Calculated properties

According to r2SCAN+rVV10, Hg$_4$CdAs$_2$I$_4$ (P2$_1$) has a compression modulus of 28 GPa.
According to r²SCAN, Zr$_6$ON (R32) has a compression modulus of 139 GPa.
At the r²SCAN level, LiSr$_2$Tl$_3$ (Cm) shows a compression modulus of 30 GPa.
According to r2SCAN+rVV10, Na$_2$Tl$_3$Bi (C2/m) has a compression modulus of 30 GPa.
At the r²SCAN level, Sc$_3$Zr$_2$In$_3$ (P6$_3$/mcm) shows a compression modulus of 79 GPa.
At the GGA-PBEsol level, CaLa$_2$C (P$\bar{3}$m1) shows a compression modulus of 32 GPa.
According to r2SCAN+rVV10, Ag$_2$AsSe$_3$ (Imm2) has a compression modulus of 44 GPa.
At the r²SCAN level, InSb(P$_2$O$_7$)$_2$ (Pna2$_1$) shows a compression modulus of 64 GPa.
At the r²SCAN level, ZrO2 (P42/nmc) shows a compression modulus of 188 GPa. As measured, ZrO2 (P21/c) has a bulk modulus of 159 GPa (powder, 298 K, synchrotron X-ray diffraction under hydrostatic pressure).
At the r²SCAN level, β-Cu2V2O7 (C2/c) shows a compression modulus of 80 GPa. Experimentally, Cu2V2O7 (C2/c) has a bulk modulus of 53.9 GPa (single crystal, single-crystal X-ray diffraction in helium).
At the r²SCAN level, Sc$_5$SiSe$_5$ (C2/m) shows a compression modulus of 73 GPa.
At the r²SCAN level, HfTa$_2$AlC$_2$ (P6$_3$/mmc) shows a compression modulus of 216 GPa.